Compound, Space group, System, Method, Result, experiment
ZnSe, "P6₃/mmc, no. 194", -, DFT-PBEsol, compression modulus 82 GPa, "ZnSe (zincblende, F-43m): bulk modulus = 62.4 GPa"
zinc-blende BP, -, -, DFT-PBEsol, lattice parameter a 4.521 Å; theoretical density 3.004 g/cm3; avg. NN distance rNN 1.957 Å; average distance from P to its 4 nearest neighbors 1.957 Å, "a = 4.538 Å (zinc blende, single crystal, 100 K, single-crystal XRD), density = 2.97 g/cm³ (sphalerite, theoretical (X-ray) density)"
Rb₆TeSe₂, "Immm, no. 71", -, DFT-PBEsol, compression modulus 14 GPa, -
rutile SnO₂, -, +1.5% biaxial strain in the (001) plane, HSE06@PBE, theoretical bandgap energy 2.6 eV, "unstrained SnO2 (tetragonal, P42/mnm): band gap = 3.6 eV"
Ta3TiC4, I4/mmm, -, DFT-PBEsol, intrinsic resistivity at 300 K 15 micro-ohm cm, -
perovskite-type LaRh₃B, -, -, DFT (LDA), mean density of states in a window of roughly ±0.2 eV centred on EF 0.714 states/eV per atom, -
TiSe₂, "I4₁/amd, no. 141", -, DFT-PBEsol, V/N 21 Å3/atom, TiSe2 (P-3m1): volume = 21.80 Å³/atom (diffraction)
B3 AlAs, -, -0.8% biaxial strain in the (110) plane, HSE06@PBE, theoretical bandgap energy 2.0 eV, unstrained AlAs (F-43m): band gap = 2.17 eV (300 K)